Simulation summary

- Li₂MgPb [P6₃/mmc], (10-10) biaxial strain, ε = -1.2%: PBEsol unit-cell parameter c 8.538 Å, theoretical density 4.700 g/cc, nearest-neighbor distance averaged over all atoms 2.813 Å, min. Pb–1NN distance 2.792 Å, distance from Pb to its farthest first-shell neighbor 3.188 Å, out-of-plane strain ε⊥ for the (10-10) orientation 0.482 %
- GaSc₃O₆ [R-3], under an applied pressure of 12 GPa: MACE-MPA-0 (machine-learned potential) volume per atom 11.1 A^3/atom
- In₂SeS [P-6m2], (0001) biaxial strain, ε = +2%: GW (G0W0 from PBE) calculated minimum direct energy gap 0.731 eV
- ferrous chloride (FeCl₂) [R-3m], (0001) biaxial strain, ε = -0.75%: rev-vdW-DF2 out-of-plane strain ε⊥ for the (0001) orientation 0.489 %
- Ru₄GeSi₃ [R3]: PET-OMat-S (machine-learned potential) second-order elastic constant C44 74.12 GPa, Poisson's ratio (Hill) 0.307, speed of sound (longitudinal, polycrystalline) 5.881 km/s, aggregate shear-wave velocity VS 3.103 km/s, elastic Debye temperature θD 432.5 K
- Ni₂GeSi [P2₁/m]: MACE-MPA-0 (machine-learned potential) frequency of the lowest Γ-point optical mode (negative values denote imaginary frequencies) 121.7 cm-1
- HfNb7C2N6 [Pmm2], -2.4% biaxial strain in the (100) plane: r2SCAN distance from Nb to its farthest first-shell neighbor 2.243 Å, out-of-plane strain ε⊥ for the (100) orientation 0.944 %
- zinc-blende SiGe, (001) biaxial strain, ε = -2.25%: GFN1-xTB (tight binding) (remark: without LO-TO splitting) highest optical phonon frequency at Γ 348 cm-1 [measured: Si0.5Ge0.5 (diamond-type random alloy, Fd-3m): highest zone-centre phonon 490 cm⁻¹ (film, 300 K, Raman scattering)]
- Li₈PbGeO₈ [Amm2]: PBE E_f -1.82 eV/atom
- Pt4Pd [R-3m], +1.6% biaxial strain in the (0001) plane: PET-MAD-S 1.6 (machine-learned potential) volume per atom 15.5 A^3/atom
- VNiSi₄ [R-3m]: PET-OMat-S (machine-learned potential) B0 132 GPa
- MgHg2S2Se [P3m1]: r2SCAN+D3(BJ)-ATM volume per atom 25.7 A^3/atom